HSE06 run on Ba2CaSb2 [P-3m1] finished: calculated VBM–CBM gap = 0.7 eV
SCAN run on Cu3Au-type PtNi3 finished: calculated VBM–CBM gap = 0.0 eV
HSE06 run on Sc2CuAgSe4 [Cm], at 6 GPa finished: calculated VBM–CBM gap = 1.5 eV
HISS run on CuNiGe3O8 [Cm], -0.75% isotropic strain within the (100) plane finished: calculated VBM–CBM gap = 4.7 eV
r2SCAN run on SrCaLi2HfSe5 [Cm] finished: calculated VBM–CBM gap = 1.0 eV
DD-r²SCANH run on Ca2Y2AgAuTe6 [Amm2] finished: calculated VBM–CBM gap = 1.5 eV
PBEsol run on MgCdHg2Se4 [I-42m] finished: calculated VBM–CBM gap = 0.2 eV
GLLB-SC run on ZnO [P42/mnm], +0.8% uniaxial strain along [001] finished: calculated VBM–CBM gap = 2.4 eV [experimental value: unstrained ZnO (P63mc): band gap = 3.2 eV (bulk)]
PBEsol run on LaCaCu2Ga2 [P-3m1] finished: calculated VBM–CBM gap = 0.0 eV
r²SCAN+rVV10 run on hexagonal MoP finished: calculated VBM–CBM gap = 0.0 eV [experimental value: band gap = 0 eV (a metal, no gap)]
r2SCAN run on BeCd3S2Se2 [R3m] finished: calculated VBM–CBM gap = 1.3 eV
r2SCAN run on L21 LuAu2In finished: calculated VBM–CBM gap = 0.0 eV
HSE06 run on La2YTl3S3TeSe2 [P1] finished: calculated VBM–CBM gap = 2.2 eV
optB88-vdW run on WOF3 [Cmcm], +1.6% isotropic strain within the (100) plane finished: calculated VBM–CBM gap = 0.0 eV
rVV10 run on Ti2SSeTe2 [P3m1], cell parameters taken from Hf2SSeTe2 finished: calculated VBM–CBM gap = 0.0 eV
OFR2 run on MoGe2C3 [P3m1], cell parameters taken from MoSi2C3 finished: calculated VBM–CBM gap = 0.0 eV
SCAN run on Nb3Ti2Mo4 [P-3m1] finished: calculated VBM–CBM gap = 0.0 eV
optB88-vdW run on Si7C [P-4m2], under biaxial strain of +1% in the (001) plane, other dimensions fixed finished: calculated VBM–CBM gap = 0.0 eV
PBEsol+DMFT run on Ta3CrRu4 [Im-3m] finished: calculated VBM–CBM gap = 0.0 eV
PBEsol+D3(BJ) run on MgCdSeTe [I212121] finished: calculated VBM–CBM gap = 1.2 eV
PBEsol+DMFT run on Co3MoN4 [Pmn21] finished: calculated VBM–CBM gap = 0.0 eV
r²SCAN0 run on Al2NP [Pmn21], +3% biaxial strain in the (001) plane finished: calculated VBM–CBM gap = 1.9 eV
r²SCAN+D3(BJ) run on 3R-MoS2 [R3m], +1% uniaxial strain along [0001] finished: calculated VBM–CBM gap = 1.1 eV
PBE0 run on SrCaAuP [F-43m] finished: calculated VBM–CBM gap = 1.3 eV
r2SCAN run on Al2B3P5 [Imm2] finished: calculated VBM–CBM gap = 0.5 eV
r²SCAN0 run on Ga3AlAs2Sb2 [P3m1] finished: calculated VBM–CBM gap = 1.0 eV
DD-r²SCANH run on Ba2YTaO6 [I4/m] finished: calculated VBM–CBM gap = 6.1 eV [experimental value: Ba2YTaO6 (Fm-3m): band gap = 4.6 eV (powder, diffuse reflectance)]
HSE06 run on Ba2BN2I [R-3m] finished: calculated VBM–CBM gap = 3.3 eV
r²SCAN0 run on NaGaGe [P63/mmc] finished: calculated VBM–CBM gap = 1.4 eV
HSE06 run on Cu2CdSnSe2Te2 [Fmm2] (remark: doubtful) finished: calculated VBM–CBM gap = 0.5 eV
PBEsol run on Si3GeSn2 [I-4m2], +3% biaxial strain in the (001) plane finished: calculated VBM–CBM gap = 0.0 eV
HSE06 run on InGa2Sb3 [P63mc] finished: calculated VBM–CBM gap = 0.2 eV